α-tin tungstate by r2SCAN+rVV10 -> bulk modulus B 89 GPa; vs lab value: bulk modulus = 73.6 GPa (synchrotron powder XRD in a diamond-anvil cell)
Gd3(BO3)2(OH)3 (Cc) by r2SCAN -> bulk modulus B 133 GPa
In₇Ag₁₂Ba₂ (P6̄) by r2SCAN -> bulk modulus B 64 GPa
PdTc₂Hf₃ (P4/mmm) by PBEsol -> bulk modulus B 188 GPa
EuGdCuO4 (I4mm) by r2SCAN+U+rVV10 -> bulk modulus B 157 GPa
Th2S3 (Pnma) by r2SCAN -> bulk modulus B 99 GPa
Ta₂HfTe₆ (C2/m) by r2SCAN+D4 -> bulk modulus B 27 GPa
Fe4Ta2O9 (P-1) by r2SCAN -> bulk modulus B 168 GPa
SnCu₂Tl₂Te₄ (Fmm2) by r2SCAN -> bulk modulus B 29 GPa
Sr2Sb2O7 (Imma) by r2SCAN+rVV10 -> bulk modulus B 153 GPa
Zn₄Mg₃Sc (P4/mmm) by r2SCAN -> bulk modulus B 64 GPa
Au₃Y₇ (P6₃mc) by r2SCAN -> bulk modulus B 59 GPa
Ga₄CdSb₄Se (Cm) by r2SCAN+rVV10 -> bulk modulus B 54 GPa
In₃CuCa (Pmma) by r2SCAN+rVV10 -> bulk modulus B 60 GPa
Sc2Ge3 (Immm) by r2SCAN -> bulk modulus B 88 GPa
Sr2Cu3 (Cmcm) by r2SCAN -> bulk modulus B 33 GPa
ZrSrTe₃ (Pnma) by r2SCAN+rVV10 -> bulk modulus B 39 GPa
Bi₁₆Al₃₁CoSb₁₆ (C2) by r2SCAN+rVV10 -> bulk modulus B 52 GPa
K₃LaP₂O₈ (P2₁/m) by r2SCAN -> bulk modulus B 56 GPa
MgY₃O (Pm3̄m) by r2SCAN -> bulk modulus B 74 GPa
Zn₁₆PbSi₇O₄₀ (Cm) by r2SCAN -> bulk modulus B 95 GPa
RbLuZnSe3 (Cmcm) by r2SCAN -> bulk modulus B 28 GPa
MnNi₇Mg₂₄O₃₂ (Pm3̄m) by r2SCAN+U -> bulk modulus B 176 GPa
V₄SrRaN₈ (P3̄1m) by r2SCAN -> bulk modulus B 93 GPa